PBEsol+D3(BJ) predicts that As2SSe2 [R-3m] (P = 2 GPa) has a mean atomic volume of 20.4 Å³ per atom. PBEsol predicts that HfMoN2 [P-6m2] (P = 12 GPa) has a mean atomic volume of 10.4 Å³ per atom. r2SCAN+D3(BJ) gives KSbI4 [C2/m] (+0.75% (100) biaxial strain) a mean atomic volume of 43.3 Å³ per atom. PBEsol gives BaCu2O3 [Cmmm] (-1% (001) biaxial strain) a mean atomic volume of 14.7 Å³ per atom. vdW-DF3-opt2 gives Sc3CuPt [P2/m] a mean atomic volume of 19.7 Å³ per atom. rev-vdW-DF2 gives YPd2Al3 [P6/mmm] a mean atomic volume of 17.5 Å³ per atom. HSE06 predicts that Zr2NiSi3 [P63/mmc] has a mean atomic volume of 14.6 Å³ per atom. PBEsol gives Ti4Rh4As3P [Pm] a mean atomic volume of 14.4 Å³ per atom. r²SCAN predicts that Sr2ScNbO6 [P4/mcc] has a mean atomic volume of 13.2 Å³ per atom. r2SCAN+D3(BJ) predicts that Ta2PdS6 [C2/m] (+0.75% (001) biaxial strain) has a mean atomic volume of 19.6 Å³ per atom. As measured, unstrained Ta2PdS6 (C2/m) has a volume of 19.25 Å³/atom (diffraction). rev-vdW-DF2 predicts that GeAsSe [Pnna] has a mean atomic volume of 25.8 Å³ per atom. Experimentally, it has a volume of 24.94 Å³/atom (diffraction). PBEsol+D3 gives Si2H2Cl4 [P21/c] a mean atomic volume of 20.6 Å³ per atom. PBEsol predicts that orthorhombic perovskite CaVO3 (P = 4 GPa) (remark: doubtful) has a mean atomic volume of 10.3 Å³ per atom. PBEsol gives Pd6AlPb [Amm2] a mean atomic volume of 15.4 Å³ per atom. r²SCAN gives LaAg2SbO2Se2 [P4mm] a mean atomic volume of 19.2 Å³ per atom. MACE-MPA-0 (machine-learned potential) gives TaTiCo3Al3 [Pmm2] a mean atomic volume of 13.7 Å³ per atom. HSE06 predicts that MgAg2ZrSe4 [I-4] (+3.6% biaxial strain in the (001) plane) has a mean atomic volume of 28.1 Å³ per atom. r²SCAN predicts that Mg2Ge2As3P [C2] has a mean atomic volume of 23.9 Å³ per atom. r²SCAN gives BaSrW2O8 [I-4] a mean atomic volume of 15.8 Å³ per atom. MACE-MPA-0 (machine-learned potential) gives BaSbO3 [C2/m] a mean atomic volume of 16.0 Å³ per atom. MACE-MPA-0 (machine-learned potential) predicts that Lu2AlNbO7 [Cm] (+0.8% biaxial strain in the (001) plane) has a mean atomic volume of 14.5 Å³ per atom. PBEsol predicts that Mn2B2Si [Cmmm] has a mean atomic volume of 8.4 Å³ per atom. vdW-DF2 predicts that sodium chloride (NaCl) has a mean atomic volume of 23.1 Å³ per atom. Measurements on it find a volume of 22.43 Å³/atom (298 K, diffraction). PBEsol predicts that B3 beryllium telluride (+2.4% uniaxial strain parallel to [110]) has a mean atomic volume of 22.3 Å³ per atom. r²SCAN predicts that CrAl [Fd-3m] has a mean atomic volume of 13.8 Å³ per atom. PET-OMat-S (machine-learned potential) gives PdCuSn4 [P4/mmm] (+0.75% uniaxial strain along [001]) a mean atomic volume of 23.2 Å³ per atom. HSE06 predicts that UMn2Ge2 [I4/mmm] (+3.6% (001) biaxial strain) (remark: doubtful) has a mean atomic volume of 20.4 Å³ per atom. When unstrained UMn2Ge2 (I4/mmm) is measured, the volume is 17.12 Å³/atom (diffraction). r2SCAN+D3(BJ) predicts that C4H5F2NO2 [P21/c] (P = 1.5 GPa) has a mean atomic volume of 8.2 Å³ per atom. Experimentally, C4H5F2NO2 (P21/c) at ambient pressure has a volume of 9.49 Å³/atom (293 K, diffraction). BEEF-vdW gives Al3P2As [C2/c] a mean atomic volume of 17.0 Å³ per atom. PET-OMat-S (machine-learned potential) gives zinc metasilicate (ZnSiO3) [Ibam] (-1% uniaxial strain parallel to [001]) a mean atomic volume of 14.4 Å³ per atom. As measured, unstrained ZnSiO3 (C2/c) has a volume of 11.05 Å³/atom (diffraction). SevenNet-0 (machine-learned potential) predicts that HfFeGa2 [Cmcm] has a mean atomic volume of 15.3 Å³ per atom. When HfFeGa2 (Pnma) is measured, the volume is 15.50 Å³/atom (diffraction). HSE06 gives Li4SiGeS6 [Cm] (+1.5% (001) biaxial strain) a mean atomic volume of 20.1 Å³ per atom.